Simulation summary

delta-HfN, P = 10 GPa by DFT-PBEsol => lattice parameter along the a axis 4.453 Å, ρ 14.48 g cm⁻³, mean nearest-neighbour distance 2.226 Å, shortest N nearest-neighbour distance 2.226 Å, longest center-to-vertex distance in the N coordination polyhedron 2.226 Å, ΔV/V -3.226 %; vs experimental value: HfN (B1 (NaCl), Fm-3m) at ambient pressure: a = 4.524 Å; HfN (Fm-3m) at ambient pressure: density 13840 kg/m³
SrGaSiH (P3m1) by DFT-PBEsol => lattice parameter along the a axis 4.150 Å, c 4.851 Å, ρ 4.279 g cm⁻³, mean nearest-neighbour (NN) distance of silicon for a coordination number of 3 2.447 Å; vs experimental value: a = 4.188, c = 5.003 Å (diffraction)
defect chalcopyrite CdGa₂S₄ by DFT-PBEsol => lattice parameter along the a axis 5.517 Å, ρ 4.073 g cm⁻³, mean nearest-neighbour distance 2.319 Å; vs experimental value: a = 5.577, c = 10.08 Å (thiogallate), density 4.03 g/cm³ (defect chalcopyrite)
B3 ZnO by DFT-PBEsol => lattice parameter along the a axis 4.551 Å, ρ 5.736 g cm⁻³, mean nearest-neighbour distance 1.971 Å, shortest O nearest-neighbour distance 1.971 Å, longest center-to-vertex distance in the O coordination polyhedron 1.971 Å; vs experimental value: a = 4.47 Å (zinc-blende); ZnO (zincite, P63mc): density 5.66 g/cm³ (293 K)
NiCu₂Al (F4̄3m) by DFT-PBEsol => lattice parameter along the a axis 5.702 Å, ρ 7.625 g cm⁻³, mean nearest-neighbour distance 2.469 Å
L10 NiCu (P4/mmm) by DFT-PBEsol => lattice parameter along the a axis 2.465 Å, c 3.545 Å, ρ 9.420 g cm⁻³, mean nearest-neighbour distance 2.465 Å
macedonite (PbTiO₃) by DFT-PBEsol => lattice parameter along the a axis 3.861 Å, ρ 7.925 g cm⁻³, mean nearest-neighbour distance 1.991 Å, longest center-to-vertex distance in the O coordination polyhedron 1.967 Å; vs experimental value: a = 3.896, c = 4.136 Å (tetragonal perovskite type), density 7.96 g/cm³
Ag (Fm-3m) by DFT-PBEsol => lattice parameter along the a axis 4.051 Å, ρ 10.78 g cm⁻³, mean nearest-neighbour distance 2.864 Å; vs experimental value: a = 4.08 Å (cubic, 300 K), density 10.5 g/cm³ (pure)
LiI (Fm3̄m) by DFT-PBEsol => lattice parameter along the a axis 5.904 Å, ρ 4.321 g cm⁻³, mean nearest-neighbour distance 2.952 Å, mean nearest-neighbour (NN) distance of lithium for a coordination number of 6 2.952 Å; vs experimental value: a = 6.01 Å (rock salt), density 4.061 g/cm³ (single crystal, 298 K)
B2 RhAl, P = 1.5 GPa by DFT-PBEsol => lattice parameter along the a axis 2.965 Å, ρ 8.272 g cm⁻³, mean nearest-neighbour distance 2.568 Å, shortest Rh nearest-neighbour distance 2.568 Å, longest center-to-vertex distance in the Rh coordination polyhedron 2.568 Å, ΔV/V -0.682 %; vs experimental value: RhAl (B2, Pm-3m) at ambient pressure: a = 2.981 Å; RhAl (Pm-3m) at ambient pressure: density 8.1 g/cm³ (X-ray)
1T-SnS₂ by PBE+D3(BJ) => lattice parameter along the a axis 3.669 Å, c 5.791 Å, ρ 4.497 g cm⁻³, mean nearest-neighbour distance 2.583 Å, shortest Sn nearest-neighbour distance 2.583 Å, longest center-to-vertex distance in the Sn coordination polyhedron 2.583 Å; vs experimental value: a = 3.646, c = 5.88 Å (CdI2 type), density 4.5 g/cm³ (berndtite, synthetic)
ordered ZnS₀.₅Te₀.₅ (P3m1) by DFT-PBEsol => lattice parameter along the a axis 4.036 Å, c 6.645 Å, ρ 5.146 g cm⁻³, mean nearest-neighbour distance 2.399 Å, shortest Te nearest-neighbour distance 2.561 Å, longest center-to-vertex distance in the Te coordination polyhedron 2.631 Å
antifluorite Li₂Se (Fm3̄m) by DFT-PBEsol => lattice parameter along the a axis 5.953 Å, ρ 2.923 g cm⁻³, mean nearest-neighbour distance 2.578 Å, shortest Se nearest-neighbour distance 2.578 Å, longest center-to-vertex distance in the Se coordination polyhedron 2.578 Å; vs experimental value: a = 6.01 Å (cF12), density 2.91 g/cm³
rutile SnO₂, P = 1.5 GPa by DFT-PBEsol => lattice parameter along the a axis 4.760 Å, c 3.217 Å, ρ 6.868 g cm⁻³, mean nearest-neighbour distance 2.062 Å, shortest O nearest-neighbour distance 2.062 Å, longest center-to-vertex distance in the O coordination polyhedron 2.070 Å; vs experimental value: SnO2 (tetragonal, P42/mnm) at ambient pressure: a = 4.742, c = 3.189 Å (powder, XRD Rietveld refinement), density 6.85 g/cm³ (298 K)
antifluorite Li2S (Fm-3m), -3% uniaxial strain along [111] by DFT-PBEsol => lattice parameter along the a axis 5.621 Å, ρ 1.719 g cm⁻³, mean nearest-neighbour distance 2.395 Å, shortest Li nearest-neighbour distance 2.395 Å, longest center-to-vertex distance in the Li coordination polyhedron 2.447 Å, average Poisson strain 0.593 %; vs experimental value: unstrained Li2S (Fm-3m): density 1.66 g/cm³ (given as specific gravity); unstrained Li2S (fluorite, Fm-3m): a = 5.71 Å (X-ray diffraction)
TiAgCuAl (P4mm) by DFT-PBEsol => lattice parameter along the a axis 2.817 Å, c 7.422 Å, ρ 6.945 g cm⁻³, mean nearest-neighbour distance 2.636 Å
LiZnN (F-43m) by DFT-PBEsol => lattice parameter along the a axis 4.848 Å, ρ 5.031 g cm⁻³, mean nearest-neighbour distance 2.099 Å; vs experimental value: a = 4.9 Å, density 4.61 g/cm³ (antifluorite type)
φ-AgIn2 (I4/mcm), -0.5% biaxial strain in the (001) plane by DFT-PBEsol => lattice parameter along the a axis 6.793 Å, c 5.620 Å, ρ 8.645 g cm⁻³, mean nearest-neighbour distance 2.888 Å, shortest Ag nearest-neighbour distance 2.810 Å, longest center-to-vertex distance in the Ag coordination polyhedron 2.928 Å; vs experimental value: unstrained AgIn2 (tetragonal, I4/mcm): a = 6.869, c = 5.604 Å
CaAlSiH (P3m1), -2% biaxial strain in the (0001) plane by DFT-PBEsol => lattice parameter along the a axis 4.039 Å, c 4.637 Å, ρ 2.438 g cm⁻³, mean nearest-neighbour distance 2.065 Å, shortest Al nearest-neighbour distance 1.756 Å, longest center-to-vertex distance in the Al coordination polyhedron 1.756 Å; vs experimental value: unstrained CaAlSiH (P3m1): a = 4.133, c = 4.761 Å (powder)
Ba2N (R-3m), at 2 GPa by DFT-r2SCAN => lattice parameter along the a axis 3.918 Å, c 22.10 Å, ρ 4.895 g cm⁻³, mean nearest-neighbour distance 2.709 Å, shortest N nearest-neighbour distance 2.709 Å, longest center-to-vertex distance in the N coordination polyhedron 2.709 Å; vs experimental value: Ba2N (R-3m) at ambient pressure: a = 4.029, c = 22.425 Å (293 K)
rhombohedral YOF by DFT-PBEsol => lattice parameter along the a axis 3.773 Å, c 18.81 Å, ρ 5.322 g cm⁻³, mean nearest-neighbour distance 2.304 Å; vs experimental value: a = 3.798, c = 18.886 Å (powder X-ray diffraction), density 5.23 g/cm³ (rhombohedral, powder, X-ray density, X-ray diffraction)
rhombohedral perovskite LaAlO₃, +1% biaxial strain parallel to (0001) by DFT-PBEsol => lattice parameter along the a axis 5.413 Å, c 13.00 Å, ρ 6.461 g cm⁻³, mean nearest-neighbour distance 2.029 Å, shortest Al nearest-neighbour distance 1.914 Å, longest center-to-vertex distance in the Al coordination polyhedron 1.914 Å; vs experimental value: unstrained LaAlO3 (perovskite, R-3c): a = 3.791 Å (298 K, pseudo-cubic); unstrained LaAlO3 (rhombohedral perovskite, R-3c): density 6.51 g/cm³
GaBAs2 (P-4m2), -1% biaxial strain in the (001) plane by DFT-PBEsol => lattice parameter along the a axis 3.619 Å, c 5.420 Å, ρ 5.389 g cm⁻³, mean nearest-neighbour distance 2.203 Å, shortest B nearest-neighbour distance 2.139 Å, longest center-to-vertex distance in the B coordination polyhedron 2.139 Å
TlBiS₂ (R3̄m) by DFT-PBEsol => lattice parameter along the a axis 4.085 Å, c 21.69 Å, ρ 7.588 g cm⁻³, mean nearest-neighbour distance 2.904 Å; vs experimental value: a = 4.15 Å (rhombohedral)
rock-salt CaSe, P = 6 GPa by DFT-PBEsol => lattice parameter along the a axis 5.681 Å, ρ 4.314 g cm⁻³, mean nearest-neighbour distance 2.840 Å, shortest Se nearest-neighbour distance 2.840 Å, longest center-to-vertex distance in the Se coordination polyhedron 2.840 Å, ΔV/V -9.015 %; vs experimental value: CaSe (cubic, Fm-3m) at ambient pressure: density 3.8 g/cm³ (298 K); CaSe (rocksalt, Fm-3m) at ambient pressure: a = 5.91 Å
HfPdSi (Pnma) by DFT-PBEsol => lattice parameter along the a axis 6.523 Å, b-axis lattice constant 3.848 Å, c 7.521 Å, ρ 11.01 g cm⁻³, mean nearest-neighbour distance 2.547 Å; vs experimental value: a = 6.57, b = 3.874, c = 7.565 Å (diffraction, on the paper's own axes)
B1 RbCl by DFT-PBEsol => lattice parameter along the a axis 6.541 Å, ρ 2.870 g cm⁻³, mean nearest-neighbour distance 3.270 Å, mean nearest-neighbour (NN) distance of rubidium for a coordination number of 6 3.270 Å; vs experimental value: a = 6.57 Å (NaCl structure), density 2.76 g/cm³ (NaCl type)
C54 TiSi₂, P = 4 GPa by DFT-PBEsol => lattice parameter along the a axis 4.717 Å, b-axis lattice constant 8.097 Å, c 8.450 Å, ρ 4.282 g cm⁻³, mean nearest-neighbour distance 2.505 Å, shortest Ti nearest-neighbour distance 2.518 Å; vs experimental value: TiSi2 (C54, Fddd) at ambient pressure: density 4.04 g/cm³; TiSi2 (Fddd): a = 4.8, b = 8.268, c = 8.552 Å (diffraction, on the paper's own axes)
Al₃NP₂ (P3m1) by DFT-r2SCAN => lattice parameter along the a axis 3.609 Å, c 8.959 Å, ρ 2.578 g cm⁻³, mean nearest-neighbour distance 2.129 Å, shortest N nearest-neighbour distance 1.890 Å, longest center-to-vertex distance in the N coordination polyhedron 2.145 Å
β-cristobalite SiO₂ (I4̄2d) by DFT-PBEsol (remark: doubtful) => lattice parameter along the a axis 5.005 Å; vs experimental value: a = 5.07, c = 7.17 Å (β-cristobalite)
NaCl-type BaS, P = 6 GPa by DFT-PBEsol => lattice parameter along the a axis 6.130 Å, ρ 4.884 g cm⁻³, mean nearest-neighbour distance 3.065 Å, shortest S nearest-neighbour distance 3.065 Å, longest center-to-vertex distance in the S coordination polyhedron 3.065 Å, ΔV/V -9.707 %; vs experimental value: BaS (cubic, Fm-3m) at ambient pressure: density 4.3 g/cm³ (293 K); BaS (rock salt, Fm-3m) at ambient pressure: a = 6.39 Å
rock-salt TiN, +0.8% axial strain in the [111] direction by DFT-PBEsol => lattice parameter along the a axis 4.209 Å, ρ 5.510 g cm⁻³, mean nearest-neighbour distance 2.105 Å, shortest N nearest-neighbour distance 2.105 Å, longest center-to-vertex distance in the N coordination polyhedron 2.105 Å, average Poisson strain -0.210 %; vs experimental value: unstrained TiN (Fm-3m): a = 4.23 Å; unstrained TiN (face-centred cubic, Fm-3m): density 5.43 g/cm³